First-principles data

SnSb2Te4 in R-3m by DFT (LDA) (remark: without LO-TO splitting) => highest-frequency Γ mode without LO–TO splitting 165 cm⁻¹; vs experiment: highest zone-centre phonon = 160.9 cm⁻¹ (Raman scattering)
ordered Ge0.5Sn0.5O2 in Cc by r²SCAN+D3(BJ) (remark: without LO-TO splitting) => highest-frequency Γ mode without LO–TO splitting 938 cm⁻¹
TiMo2RuN4 in P-3m1 by SevenNet-0 (machine-learned potential) (remark: without LO-TO splitting) => highest-frequency Γ mode without LO–TO splitting 669 cm⁻¹
AgCu2Sn in P4mm by PET-OMat-S (machine-learned potential) (remark: without LO-TO splitting) => highest-frequency Γ mode without LO–TO splitting 182 cm⁻¹
ordered CdS0.2Te0.8 in R3m, -1.6% strain applied along the [1-100] axis by DFT (r2SCAN) (remark: without LO-TO splitting) => highest-frequency Γ mode without LO–TO splitting 268 cm⁻¹
D022 TaPt3 by DFT (PBEsol) (remark: without LO-TO splitting) => highest-frequency Γ mode without LO–TO splitting 171 cm⁻¹
RhCuTe4 in P2/m, uniaxial [100] strain of +1.6%, laterally clamped by SevenNet-l3i5 (machine-learned potential) (remark: without LO-TO splitting) => highest-frequency Γ mode without LO–TO splitting 187 cm⁻¹
Ca2MgBiAs in Cmc2_1 by DFT (PBEsol) (remark: without LO-TO splitting) => highest-frequency Γ mode without LO–TO splitting 278 cm⁻¹
CeAg2In Heusler compound by DFT (PBEsol) (remark: without LO-TO splitting) => highest-frequency Γ mode without LO–TO splitting 138 cm⁻¹
Ga5N4As in Imm2 by DFT (PBEsol) (remark: without LO-TO splitting) => highest-frequency Γ mode without LO–TO splitting 632 cm⁻¹
zirconium(IV) carbide (ZrC) in P6/mmm by DFT (PBEsol) (remark: without LO-TO splitting) => highest-frequency Γ mode without LO–TO splitting 654 cm⁻¹
RhAu in I4_1/amd by PET-OMat-S (machine-learned potential) (remark: without LO-TO splitting) => highest-frequency Γ mode without LO–TO splitting 186 cm⁻¹
SrHOBr in P6_3mc, keeping the SrHOCl lattice by r²SCAN+D3(BJ) (remark: without LO-TO splitting) => highest-frequency Γ mode without LO–TO splitting 3771 cm⁻¹
MoPt2-type WPt2, pressure: 4 GPa by DFT (PBEsol) (remark: without LO-TO splitting) => highest-frequency Γ mode without LO–TO splitting 195 cm⁻¹
Co2AlSi2 in P-3m1 by MACE-MPA-0 (machine-learned potential) (remark: without LO-TO splitting) => highest-frequency Γ mode without LO–TO splitting 394 cm⁻¹
ScIrCo4 in F-43m by SevenNet-l3i5 (machine-learned potential) (remark: without LO-TO splitting) => highest-frequency Γ mode without LO–TO splitting 374 cm⁻¹
ordered Rb0.75K0.25I in Cmmm, -3% isotropic strain within the (001) plane by r²SCAN+D3(BJ)-ATM (remark: without LO-TO splitting) => highest-frequency Γ mode without LO–TO splitting 125 cm⁻¹
27R-carborundum, +3% strain applied along the [1-100] axis by DFT (r2SCAN) (remark: without LO-TO splitting) => highest-frequency Γ mode without LO–TO splitting 952 cm⁻¹; vs experiment: unstrained SiC (3C (zinc blende), F-43m): highest zone-centre phonon = 797.5 cm⁻¹ (292 K, FTIR reflectance)
ordered Sn0.5Ge0.5S2 in I-4, +1.5% isotropic strain within the (100) plane by DFT (LDA) (remark: without LO-TO splitting) => highest-frequency Γ mode without LO–TO splitting 384 cm⁻¹
In3AsO4 in P63 by hybrid DFT (HSE06) (remark: without LO-TO splitting) => highest-frequency Γ mode without LO–TO splitting 812 cm⁻¹
D1a WNi4, -1% strain applied along the [100] axis by DFT (PBEsol) (remark: without LO-TO splitting) => highest-frequency Γ mode without LO–TO splitting 274 cm⁻¹
CaRu2Ge2 in I4/mmm by HISS (remark: without LO-TO splitting) => highest-frequency Γ mode without LO–TO splitting 305 cm⁻¹
antifluorite magnesium methanide, +1.5% isotropic strain within the (001) plane by hybrid DFT (HSE06) (remark: without LO-TO splitting) => highest-frequency Γ mode without LO–TO splitting 395 cm⁻¹
ordered Sn0.375Si0.625 in R3m, pressure: 8 GPa by DFT (PBEsol) (remark: without LO-TO splitting) => highest-frequency Γ mode without LO–TO splitting 501 cm⁻¹